Computed values

Q: What does PBEsol give for the (11-20) surface of SnGe2 (P3m1) (4.2 Å film, hydrogen-capped)?
A: The distance between the film's outermost nuclei other than H is 2.208 Å and the shortest distance between two atoms other than H is 2.429 Å.

Q: What does PET-MAD-S 1.6 (machine-learned potential) give for the (010) surface of Mo2GeSi3 (Amm2) (6.8 Å film)?
A: The surface energy is 2.01 J/m2.

Q: What does LDA+SOC give for a (001)-oriented slab of intermetallic PdAu2 (ca. 12 Å thick, outermost gold exchanged for silver)?
A: The calculated band gap is 0.00 eV.

Q: What does GLLB-SC give for ordered Cd0.5Zn0.5Cl2 (C2/m, #12)?
A: The calculated band gap is 6.06 eV.

Q: What does r2SCAN give for rammelsbergite (nickel diarsenide)?
A: The volume is 16.2 Å³/atom.
Measurements on NiAs2 (Pnnm) find a volume of 16.29 Å³/atom (diffraction).

Task: estimate the PBE+D3(BJ) result for ordered SbGaSe2Te0.5S0.5 (Pm, #6).
Answer: density of states within about 0.4 eV of the Fermi level 0.242 states/eV per atom

Q: What does EAM (force field) give for intermetallic FeCoPt (Imm2, #44)?
A: The lowest optical phonon at the zone centre (negative if imaginary) is 107.9 cm⁻¹.

Q: What does MACE-MPA-0 (machine-learned potential) give for intermetallic Ti4CoAl7 (Pmmm, #47) (remark: not the ground state)?
A: The bulk modulus is 134 GPa.

Task: estimate the GLLB-SC result for a sheet of HfZrO4 (C2/m) (1 layer) (remark: doubtful).
Answer: mean electron effective mass 1.62 m_e

Q: What does r2SCAN give for v_F (q = 0) in ordered Ba0.25Sr0.75F2 (Pm-3m, #221) (24-atom supercell, elemental reference states)?
A: The formation energy is 6.89 eV.

Q: What does PW91 give for an intermetallic CaGa(100) slab (Cmcm, #63) (t_film = 3.9 Å) (remark: doubtful: it includes the strain energy of another functional's geometry)?
A: The surface energy is 0.78 J/m2.

Q: What does PBEsol give for intermetallic RuCoGa2 (P4/mmm, #123)?
A: The volume is 12.5 Å³/atom.